{"formula": "BeAl2O4", "sg": "Pnma", "xc": "hybrid DFT (HSE06)", "calculated electronic band gap [eV]": 8.34, "experiment": "band gap 9.0 eV (single crystal, 300 K, estimate from VUV reflection and luminescence excitation spectra)"}
{"formula": "triclinic ZnSc2CrO6", "sg": "P-1, no. 2", "xc": "r²SCAN+U", "formation energy [eV atom⁻¹]": -2.87}
{"formula": "triclinic Fe7V3O16", "sg": "P1, no. 1", "xc": "r²SCAN+U", "shear modulus of elasticity [GPa]": 66, "elastic modulus [GPa]": 174}
{"formula": "monoclinic ScAlB2O6", "sg": "C2/c, no. 15", "xc": "DFT (r2SCAN)", "shear modulus of elasticity [GPa]": 159, "elastic modulus [GPa]": 389}
{"formula": "hexagonal Ag3GaI4", "sg": "P6_3/mmc, no. 194", "xc": "r²SCAN+rVV10", "atomic volume [Å³/atom]": 29.8}
{"formula": "triclinic GdY3RuI5", "sg": "P1, no. 1", "xc": "hybrid DFT (HSE06)", "calculated lowest direct bandgap [eV]": 0.53}
{"formula": "rhombohedral Bi2TeSe5", "sg": "R-3m, no. 166", "xc": "r²SCAN+rVV10", "density ρ [g/cm3]": 6.89, "decomposition energy (negative if stable) [meV/atom]": 11, "E_coh per atom [eV atom⁻¹]": 2.91}
{"formula": "Cs8MoAs14S4", "sg": "C2", "case": "(103) surface", "xc": "r²SCAN+rVV10", "surface energy γ [J m⁻²]": 0.19}
{"formula": "CuNi2PtO5", "sg": "C2/m", "xc": "r²SCAN+U", "net magnetization [μB/atom]": 0.11}
{"formula": "monoclinic Sr2YMnO5", "sg": "C2/m, no. 12", "xc": "r²SCAN+U", "formation energy [eV atom⁻¹]": -3.06}
{"formula": "triclinic Bi4Fe2O9", "sg": "P1, no. 1", "xc": "r²SCAN+rVV10", "net magnetization [μB/atom]": 0.00}
{"formula": "trigonal Nb2B3S", "sg": "P-3m1, no. 164", "xc": "DFT (r2SCAN)", "atomic volume [Å³/atom]": 11.8}
{"formula": "Ta3Ni2Ga", "sg": "C2/m", "xc": "DFT (r2SCAN)", "density ρ [g/cm3]": 13.66, "E_coh per atom [eV atom⁻¹]": 6.20, "DOS at the Fermi level [per eV per atom]": 0.78}
{"formula": "triclinic Ag2SeS4", "sg": "P1, no. 1", "xc": "DFT (r2SCAN)", "atomic volume [Å³/atom]": 26.3}
{"formula": "orthorhombic RuOs3O8", "sg": "Immm, no. 71", "xc": "DFT (r2SCAN)", "shear modulus of elasticity [GPa]": 106, "elastic modulus [GPa]": 281}
{"formula": "Nb2Mn3Be", "sg": "R-3m", "xc": "isotropic Eliashberg theory in PBEsol", "isotropic Migdal–Eliashberg critical temperature [K]": 4.2}
{"formula": "tetragonal AgMn2AlTe4", "sg": "I-42m, no. 121", "xc": "r²SCAN+rVV10", "largest site-resolved magnetic moment [Bohr magnetons]": 4.32, "magnetic polarization J [T]": 0.00, "ferromagnetic stabilization energy relative to the lowest competing magnetic order [meV per magnetic atom]": -68}
{"formula": "AlN", "sg": "F-43m", "xc": "hybrid DFT (HSE06)", "calculated lowest direct bandgap [eV]": 5.55, "experiment": "AlN (F-43m): smallest direct gap 5.93 eV (film, spectroscopic ellipsometry)"}
{"formula": "orthorhombic Mn2Ni3Ga", "sg": "Cmmm, no. 65", "xc": "DFT (r2SCAN)", "largest site-resolved magnetic moment [Bohr magnetons]": 3.71, "magnetic polarization J [T]": 1.52, "spin polarization ratio at the Fermi energy (absolute value) [%]": 7, "ferromagnetic stabilization energy relative to the lowest competing magnetic order [meV per magnetic atom]": 23}
{"formula": "orthorhombic Be15SiB2C6(112) surface", "sg": "Imm2, no. 44", "xc": "DFT (r2SCAN)", "remark": "may be polar", "surface energy γ [J m⁻²]": 2.09}
{"formula": "tetragonal BaAgO2", "sg": "P4/mmm, no. 123", "xc": "hybrid DFT (HSE06)", "atomic volume [Å³/atom]": 16.7}
{"formula": "triclinic Cs8CrO5(N3)3F(01-1) surface", "sg": "P1, no. 1", "case": "NM calculation", "xc": "r²SCAN+rVV10", "remark": "may be polar", "surface energy γ [J m⁻²]": 0.27}
{"formula": "orthorhombic MnZr2O5", "sg": "Cmcm, no. 63", "xc": "r²SCAN+U", "bulk modulus [GPa]": 159}
{"formula": "tetragonal HgZn3Se4", "sg": "I-42m, no. 121", "case": "light: lamp, lifetime: 1, gap: HSE06, bands: semilocal", "xc": "a photovoltaic cell's simulation (drift-diffusion, with HSE06's gap and AMSET on r²SCAN's bands)", "PCE under the lamp [%]": 25.6, "V_oc under lamp light [V]": 0.73, "J_sc/P_in under the lamp [mA/W]": 461, "FF under lamp light [%]": 76}